SnCSi6 (space group P-42m, tetragonal), uniaxially strained by +2.25% along [001] by LDA -> volume 18.5 Å³ per atom
Ag2YTm (space group Fm-3m, cubic), -0.75% (111) biaxial strain by MACE-MPA-0 (machine-learned potential) -> volume 23.6 Å³ per atom
GaInCdS4 (space group P222, orthorhombic) by r²SCAN -> CBM effective mass 0.22 m_0
Mg6S4SeTe (space group P3m1, trigonal) by PBEsol -> lowest ω_opt(Γ) (< 0 if imaginary) 27.60 cm⁻¹
TiCuTlN2 (space group P-4m2, tetragonal) by RPBE -> density of electronic states g(E) within roughly 0.2 eV on either side of the Fermi level 0.202 states/eV per atom
Sn2Cu3Ni3 (space group R-3m, rhombohedral) by PBE -> density of electronic states g(E) within roughly 0.2 eV on either side of the Fermi level 0.436 states/eV per atom
CrFeB8 (space group P2/m), -1.5% uniaxial strain along [100] by MACE-MPA-0 (machine-learned potential) -> volume 7.2 Å³ per atom
CaPbZrNbO6 (space group P4mm), at 5 GPa by r²SCAN -> volume 13.4 Å³ per atom
Al2PbS4 (space group Cccm, orthorhombic), +2% (001) biaxial strain by r²SCAN -> calculated bandgap energy 3.05 eV
Ti2CaSrO6 (space group I-42m, tetragonal), -2.4% (001) biaxial strain by r²SCAN -> a-axis lattice constant 5.301 Å, unit-cell edge length c 7.967 Å, calculated density 4.737 g/cc, mean nearest-neighbour (NN) spacing 2.045 Å, smallest first-neighbour distance of oxygen 1.918 Å, largest O–ligand distance in the first coordination shell 1.992 Å
KTlMnO2 (space group Ama2) by r²SCAN -> magnetic moment 0.00 μ_B/atom
tin dioxide (SnO2) (space group P4_2/mnm, tetragonal), constrained to the TiO2 lattice by HSE06 -> calculated bandgap energy 4.50 eV [experiment: unstrained SnO2 (P42/mnm): optical gap = 3.63 eV (powder, diffuse reflectance)]
KNbCl6 (space group F-43m), +2.4% biaxial strain in the (001) plane, other dimensions held by SevenNet-l3i5+D3(BJ) (machine-learned potential) (remark: without LO-TO splitting) -> ω_max(Γ) 354 cm⁻¹
L10 FePd (space group P4/mmm) by PBEsol -> a-axis lattice constant 2.663 Å, unit-cell edge length c 3.710 Å, calculated density 10.24 g/cc, mean nearest-neighbour (NN) spacing 2.643 Å, smallest first-neighbour distance of palladium 2.643 Å, largest Pd–ligand distance in the first coordination shell 2.663 Å [experiment: a = 2.73, c = 3.73 Å (L1_0, small primitive tetragonal cell)]
zinc-blende SiGe by revPBE (remark: doubtful: it includes the strain energy of another functional's geometry) -> structural energy difference relative to the I-4m2 form -339.1 meV atom⁻¹
Sn3PbO4, ultrathin sheet by PBE -> calculated bandgap energy 2.55 eV